| compound | symmetry | system | method | calculated band gap [eV] | expt. |
|---|---|---|---|---|---|
| scheelite-type ZrGeO4 | - | - | HSE | 5.8 | - |
| RuPt | P-3m1 | on the lattice of RuNi | DFT-LDA | 0.0 | - |
| LaNi2Ga5 | Immm | - | BLYP | 0.0 | - |
| Hg2SnSiP4 | I-4 | - | DFT-LDA | 0.3 | - |
| wurtzite MgO | - | - | DD-RSH-CAM | 7.3 | MgO (phase not stated): band gap 7.8 eV (bulk value, approximate) |
| CsRb2NbSe3Te | Cm | - | DFT-LDA | 1.8 | - |
| KPt2Se3 | R-3m | - | EV93 | 1.1 | - |
| PbSiGe2 | C2/m | +3% uniaxial strain along [010] | DFT-LDA | 0.0 | - |
| In4AlP5 | Imm2 | on the lattice of In4AlAs5 | GGA-PBEsol | 0.4 | Al0.2In0.8P (P63mc): band gap 1.8 eV (nanostructure, 300 K, broad cathodoluminescence peak assigned to the shell) |
| Bi2As3P3S12 | Pm | - | r2SCAN+D3(BJ) | 0.8 | - |
| MgIn8 | I4/mmm | - | r²SCAN | 0.0 | - |
| Pd3HgO6 | Cmmm | on the lattice of Pd3ZnO6 | HISS | 2.0 | - |
| V5In | Cmmm | - | r2SCAN+D3(BJ) | 0.0 | - |
| Te4As3PI4 | P3m1 | +0.8% uniaxial strain along [1-100] | DFT-LDA | 0.9 | - |
| BaHfIrAl | F-43m | - | B3PW91 | 0.8 | - |
| In2Al3P4Sb | R3m | +2% biaxial strain in the (11-20) plane, other dimensions held | HSE | 1.0 | - |